Computed values

CdNa2Te2 [Ibam] by r²SCAN+rVV10 -> energy of formation -0.9 eV/atom
Co2Hf3Pd13Ti2 [P4/mmm] by DFT (PBEsol) -> bulk modulus 205 GPa
CrMn3O6 [Ia-3] by r²SCAN+U -> density 4.97 g/cm³, energy above competing phases -22 meV/atom
CuO20V8 [Amm2] by DFT (r2SCAN) -> density 3.49 g/cm³, energy above competing phases 21 meV/atom, cohesive energy 5.77 eV/atom
La5YGe4 [P312] by DFT (r2SCAN) -> energy of formation -0.8 eV/atom
Mo2O6Sn [P21/c] by DFT (r2SCAN) -> net moment 0.0 μB/atom
Fe13V8O32 [C2/m], (100) surface by DFT (r2SCAN) -> surface energy 1.0 J/m2
AlO5Sr2Y [P21/c] by DFT (r2SCAN) -> energy of formation -3.4 eV/atom
CaMg2P2 [P-3m1] by hybrid DFT (HSE06) -> computed least direct gap 3.19 eV
FHoO [R-3m] by r²SCAN+rVV10 -> shear modulus 76 GPa, Young's modulus 198 GPa
Ga3SbTi2V10 [Pmmm] by DFT (r2SCAN) -> volume 15 Å³/atom
Li2Ti2VN5 [P-1] by DFT (r2SCAN) -> energy of formation -1.4 eV/atom
GaH4Na [I41/amd] by r²SCANh -> energy of formation -0.2 eV/atom
Co3Pt4Sb [I4/mmm] by DFT (r2SCAN) -> net moment 0.0 μB/atom
rhombohedral perovskite AlLaO3 by hybrid DFT (HSE06) -> computed band gap 5.5 eV; vs observed: band gap = 5.6 eV (single crystal, optical measurement)
BaCrHfO6 [P-1] by DFT (r2SCAN) -> density 6.05 g/cm³, energy above competing phases 60 meV/atom, cohesive energy 6.14 eV/atom